First-principles data

compound	symmetry	case	theory	remark	result	measured
AlB2N3	I-4m2	(100) surface, 8.1 Å film	r²SCAN	-	electron affinity 3.8 eV	-
3C-SiC	-	neutral H<sub>i</sub>, C-rich environment, 54 atoms per supercell	PBEsol	-	defect formation energy 2.3 eV	-
Ba<sub>2</sub>TiNbS<sub>6</sub>(10-10)	P-3m1, trigonal	11.5 Å thin film	LDA	-	work function 4.0 eV	-
Li<sub>3</sub>TlTe<sub>3</sub>	Pm-3m, cubic	-	PBE	-	volume 31 Å³/atom	-
wurtzite MgSe(11-20)	P6<sub>3</sub>mc, hexagonal	8.4 Å thin film	HSE06@PBE	-	ionization energy 7.0 eV	-
L21 VCo<sub>2</sub>Al(110)	-	6.0 Å thin film	PBEsol	-	calculated band gap 0.0 eV	-
NaYAsBr	P4/mmm, tetragonal	neutral Y<sub>i</sub>, supercell size: 32 atoms, reference: pure elements	PBE	doubtful: it includes the strain energy of another functional's geometry	defect formation energy 3.2 eV	-
CsNa<sub>3</sub>O<sub>2</sub>(100)	C2/m, monoclinic	13.4 Å thin film	PBEsol	-	mean distance to the nearest neighbour 2.365 Å; distance between the film's outermost nuclei 11.35 Å; shortest distance between two atoms 2.254 Å	-
SnPtS3Se	Pm	sheet, 2 layers	LDA	doubtful	electron affinity 5.4 eV	-
WMoSe4	C2/m	sheet, 3 layers	r²SCAN	-	electron affinity 4.0 eV	-
RuGe2	-	(111) film, about 14 Å thick, with Ag for the outermost Ge	LDA	-	density of states within about 0.2 eV of the Fermi level 0.451 states/eV per atom	-
TaNbN<sub>2</sub>	Pmm2, orthorhombic	C<sub>N</sub> (next to 2 Nb and 4 Ta), 6.25% C-doped	PBEsol	-	lattice constant a 2.862 Å; lattice constant b 2.935 Å; lattice constant c 5.087 Å; mean distance from the doped site to its 6 nearest neighbours 2.218 Å; change in volume per atom 0.278 %	-
GaAl5As6	Pmm2	neutral As vacancy (site 2 of 4), 24-atom cell	PBEsol	-	mean outward shift of the defect site's first shell of neighbours -0.253 Å; largest shift of a host atom 0.516 Å	-
IrPt	Pmmn	-	LAK	-	density of states within about 0.4 eV of the Fermi level 1.173 states/eV per atom	-
TiWAlC	P-3m1, trigonal	Zn<sub>Al</sub>, 12.5% Zn-doped	LDA	-	density of states within about 0.4 eV of the Fermi level 0.375 states/eV per atom	-
TaNbO<sub>5</sub>	P1, triclinic	Sn<sub>Nb</sub>, 1 of 4 replaced	PBE	-	substitution energy 5.8 eV	-
TaMoSe4	P-6m2	Bi substituting for Se (next to 3 Ta), 1 in 16	optB86b-vdW	doubtful: it includes the strain energy of another functional's geometry	substitution energy 1.8 eV	-
CeFeCoGe<sub>2</sub>(100)	I-4m2, tetragonal	8.0 Å thin film	PBE	doubtful	calculated band gap 0.0 eV	-
TiTaNbO<sub>6</sub>	C2/m, monoclinic	neutral Ta<sub>Ti</sub>, 36-atom supercell	r²SCAN	-	density of states within about 0.4 eV of the Fermi level 0.234 states/eV per atom	-
ZrSiC<sub>2</sub>(11-20)	P6<sub>3</sub>mc, hexagonal	4.9 Å thin film	PBEsol	doubtful: the cells may differ in a second way, such as a distortion that only some of them made, so their differences needn't come from the stated change	surface energy 1.6 J/m2	-
AgCuNiSn(100)	Pmn2<sub>1</sub>, orthorhombic	8.9 Å thin film	PBE	-	mean distance to the nearest neighbour 2.642 Å; distance between the film's outermost nuclei 7.394 Å; shortest distance between two atoms 2.590 Å	-
Sb<sub>4</sub>Se<sub>3</sub>Te<sub>3</sub>	Pm, monoclinic	freestanding sheet, layer count 1	LDA	doubtful: it includes the strain energy of another functional's geometry	energy of formation -0.1 eV/atom	-
Ge<sub>2</sub>N<sub>2</sub>O(010)	Cmc2<sub>1</sub>, orthorhombic	5.8 Å thin film	SevenNet-0 (machine-learned potential)	-	surface energy 1.5 J/m2	-
LaYO<sub>3</sub>	P-3m1, trigonal	-	MACE-MPA-0 (machine-learned potential)	-	volume 15 Å³/atom	-
FeBC(10-10)	P6<sub>3</sub>mc, hexagonal	9.4 Å thin film	PBE	doubtful: the cells may differ in a second way, such as a distortion that only some of them made, so their differences needn't come from the stated change	density of states within about 0.2 eV of the Fermi level 0.479 states/eV per atom; spin polarisation near the Fermi level -44.19 %; largest spin moment on one atom 2.649 μB	-
TiMoSi<sub>4</sub>	F222, orthorhombic	-	rVV10	doubtful: it includes the strain energy of another functional's geometry	energy of formation -0.4 eV/atom	-
Bi2O2Te	I4/mmm	(101) surface, 3.8 Å film	PBEsol	-	mean distance to the nearest neighbour 2.315 Å; distance between the film's outermost nuclei 1.951 Å; shortest distance between two atoms 2.120 Å	-
TiVSi<sub>4</sub>(010)	Amm2, orthorhombic	5.2 Å thin film	revPBE	-	surface energy 1.8 J/m2	-
NaBiTi<sub>2</sub>O<sub>6</sub>	R3, rhombohedral	-	HSE06	-	calculated widest gap near the Fermi level 4.013 eV; calculated gap between filled and empty levels 4.013 eV	Bi0.5Na0.5TiO3 (rhombohedral perovskite, R3c): band gap 3.07 eV (powder, UV-vis absorption)
HfZrO<sub>4</sub>	I-4m2, tetragonal	-	MACE-MPA-0+D3(BJ) (machine-learned potential)	-	volume 14 Å³/atom	-
Zr<sub>2</sub>Ti<sub>3</sub>N<sub>5</sub>	R-3m, rhombohedral	neutral V<sub>Ti</sub> (site 1 of 2), 40-atom supercell	PBEsol	-	mean outward shift of the defect site's first shell of neighbours 0.086 Å; largest shift of a host atom 0.098 Å	-
CuTe<sub>2</sub>Cl	P2<sub>1</sub>/c, monoclinic	-	PBE+D3(BJ)	-	calculated band gap 0.5 eV	optical gap 1.2 eV (single crystal, 298 K, spectral reflectance)